{"compound": "Ru₄LiGaGe₂", "space_group": "P4/mmm", "method": "PET-OMat-S (machine-learned potential)", "G_VRH [GPa]": 85.61, "VRH-averaged elastic modulus E [GPa]": 222.8, "elastic stiffness c11 [GPa]": 309.8, "elastic stiffness c12 [GPa]": 116.5, "elastic stiffness c13 [GPa]": 135.4, "elastic stiffness c33 [GPa]": 286.8}
{"compound": "Sc₂In₃B₂N₇", "space_group": "I4mm", "method": "r2SCAN", "V/N [A^3/atom]": 11.3}
{"compound": "rhombohedral BiFeO₃", "method": "PBEsol", "V/N [A^3/atom]": 12.1, "measured": "volume 12.40 Å³/atom (10 K, diffraction)"}
{"compound": "FeMn4In5", "space_group": "P4/mmm", "method": "PBEsol+DMFT", "largest paramagnetic-state d-shell local moment at long times [μ_B]": 3.161, "max. instantaneous d moment [μ_B]": 3.382}
{"compound": "VCrP", "space_group": "P6̄2m", "method": "HSE06", "calculated band gap [eV]": 0.00}
{"compound": "CoFe", "space_group": "C2/m", "system": "+3% (001) biaxial strain", "method": "PET-OMat-S (machine-learned potential)", "V/N [A^3/atom]": 10.8, "measured": "unstrained CoFe (Pm-3m): volume 11.66 Å³/atom (diffraction)"}
{"compound": "NbW₄CrN₆", "space_group": "P6̄m2", "system": "spins antiparallel between neighbouring (0001) planes", "method": "PBEsol", "remark": "doubtful: the cells may be in different spin or electronic states, so their differences needn't come from the stated change", "ΔE vs. ferromagnetic start [meV per Cr atom]": 0.75}
{"compound": "hexagonal YSi₂", "system": "uniaxial [0001] strain of +1%", "method": "HSE06", "density of electronic states g(E) within roughly 0.2 eV on either side of the Fermi level [states/eV per atom]": 0.553, "mean magnitude of the group velocity on the Fermi surface [10⁵ m/s]": 7.518, "strain energy [meV atom⁻¹]": 0.671, "uniaxial stress (+ tensile, − compressive) [GPa]": 0.995}
{"compound": "Au9InSn2", "space_group": "P4/mmm", "method": "LDA", "density of electronic states g(E) within roughly 0.4 eV on either side of the Fermi level [states/eV per atom]": 0.341}
{"compound": "Sc2O2Se", "space_group": "P-3m1", "method": "EV93", "directional harmonic mean hole mass ⟨1/m_h*⟩⁻¹ [m_0]": 0.495}
{"compound": "RbLiCrO₄", "space_group": "P31c", "method": "PBEsol", "formation energy per atom [eV/atom]": -2.09}
{"compound": "Cr₂TaNbC₄", "space_group": "Imma", "system": "Imma chemical order, 62% hetero-pairs", "method": "PET-OMat-S (machine-learned potential)", "remark": "not the ground state", "v_t (polycrystal) [km/s]": 4.046, "Debye temperature derived from elastic moduli [K]": 615.6}
{"compound": "AgLi2IrH6", "space_group": "P-3m1", "system": "-0.5% biaxial strain in the (0001) plane", "method": "HSE06+BSE", "binding energy E_b of the lowest-energy direct exciton [eV]": 0.510, "refractive index at λ = 589 nm from the Bethe–Salpeter equation": 2.195}
{"compound": "VTi3S4Te4", "space_group": "P3m1", "method": "TPSS", "net spin moment [Bohr magnetons per atom]": 0.08}
{"compound": "La₆Bi₃PTe₂", "space_group": "C2/m", "method": "r2SCAN", "formation energy per atom [eV/atom]": -1.58}
{"compound": "Pt₅InGe", "space_group": "P4/mmm", "system": "-1.5% (001) biaxial strain", "method": "HSE06", "calculated band gap [eV]": 0.00}